Computed values

Crystal, Space group, System, Method, Result, expt.
SrZnB2O5, No. 5, -, GW (G0W0@r2SCAN), theoretical band gap 6.3 eV, -
CsAlSi, No. 187, -, DFT-PBEsol, isotropic shear modulus μ (Hill approximation) 21.22 GPa; E_Hill 52.25 GPa; single-crystal elastic constant C11 91.75 GPa; single-crystal elastic constant C12 31.01 GPa; single-crystal elastic constant C13 4.76 GPa; single-crystal elastic constant C33 49.88 GPa, -
Cs2NaIrCl6, No. 225, under uniaxial strain of -0.8% in the [110] direction, vdW-DF3-opt2, E(ε) − E(0) 0.210 meV atom⁻¹; uniaxial normal stress (compression negative) -0.302 GPa, -
SrGa2O4, No. 5, using the SrAl2O4 cell parameters, DFT (LDA), theoretical minimum direct energy gap 3.222 eV, -
BaLuO6Br, No. 149, -, WC, formation energy per atom -1.6 eV per atom, -
YAgTeSe, No. 35, -, DFT-PBEsol, longitudinal sound speed in the polycrystalline material 3.572 km/s; aggregate shear-wave velocity V_S 1.925 km/s; Debye temperature from elastic wave velocities 216.9 K, -
InAlN2, No. 31, -, DFT (LDA), theoretical band gap 1.2 eV, "Al0.5In0.5N (alloy, wurtzite, P63mc): optical gap 2.56 eV (film, sputtered on sapphire, degenerate n-type 10^20-10^21 cm-3, Burstein-Moss shifted)"
Cs2SnCl2I2, No. 139, +0.8% biaxial strain parallel to (100), PET-OMAD-S+D3(BJ) (machine-learned potential), atomic volume 39 Å³ per atom, -
La2CuSi, No. 25, -, DFT-HSE06, electronic density of states near the Fermi level (within about 0.2 eV) 0.578 states/eV per atom; average electron speed at the Fermi level 3.364 10⁵ m/s, -
InB3PSb3, No. 25, -, DFT-HSE06, electronic density of states near the Fermi level (within about 0.2 eV) 0.197 states/eV per atom, -
AlSiTe, R-3m, -, rVV10, "min. optical phonon freq. at Γ (imag. as negative) 44.36 cm-1; average κ_L at room temperature 17.78 W/mK; lattice thermal conductivity perpendicular to the c axis at room temperature 25.46 W/mK; mean phonon thermal conductivity κ_ph at room temperature, excluding phonon-isotope scattering 19.80 W/mK", -
CaBiS2Br, C2/m, +2% biaxial strain in the (010) plane, DFT-r2SCAN, min. optical phonon freq. at Γ (imag. as negative) 31.29 cm-1; mean electronic dielectric constant ε_∞ 5.416; orientationally averaged refractive index in the long-wavelength limit 2.327, -
Cd2Zn3S2Se3, No. 44, under uniaxial strain of -0.75% in the [010] direction, DFT-PBEsol, atomic volume 23 Å³ per atom, -
NbWHfC3, No. 156, -, PET-MAD-S 1.6 (machine-learned potential), isotropic shear modulus μ (Hill approximation) 70.37 GPa; E_Hill 188.9 GPa; single-crystal elastic constant C11 303.0 GPa; single-crystal elastic constant C12 166.2 GPa; single-crystal elastic constant C13 138.5 GPa; single-crystal elastic constant C33 302.9 GPa, -
Cu2ZnGeS2Se2, No. 42, -, DFT-HSE06, theoretical minimum direct energy gap 1.197 eV, "Cu2ZnGeS2Se2 (alloy, I-4): band gap 1.69 eV (film, external quantum efficiency edge)"
K3NaMoWO8, No. 156, under uniaxial strain of +0.5% in the [11-20] direction, DFT-HSE06, atomic volume 18 Å³ per atom, -